Calculated properties

PBEsol predicts that an ultrathin sheet of ZrSn2S3Se3 (at the lattice parameters of TiSn2S3Se3) (remark: doubtful: the gap is so narrow that the bands may be inverted) has a CBM effective mass of 0.37 m_0.
HSE06@PBE gives Na2SrSnO4 (space group P-6m2) (+1.6% uniaxial strain along [0001], other dimensions held) a calculated smallest direct gap of 2.493 eV.
LDA predicts that Co3Pt3Al2 (space group #69) (alternating spin-up and spin-down (001) planes) has a mean density of states in a window of roughly ±0.4 eV centred on EF of 1.263 states/eV per atom and a largest on-site spin moment of 1.021 μB.
LDA (VWN) gives Ca2ZnMoO6 (space group #87) (remark: doubtful) a harmonic mean of the directional hole effective masses of 7.090 m_0.
MACE-MPA-0 (machine-learned potential) gives Sr6CGeO2 (space group #44) a formation energy of -1.09 eV/atom.
r²SCAN predicts that wurtzite CdO has an average volume per atom of 16.5 Å^3/atom. In experiments on CdO (Fm-3m), the volume is 12.94 Å³/atom (diffraction).
r²SCAN predicts that rutile GeO2 (+3% biaxial strain in (001), no Poisson relaxation) has an energy difference ΔE with respect to the unstrained lattice of 22.64 meV per atom and a direction-averaged in-plane stress σip (positive for tension) of 12.33 GPa.
MACE-MPA-0 (machine-learned potential) gives NdZnSbO (space group #129) an average volume per atom of 21.1 Å^3/atom.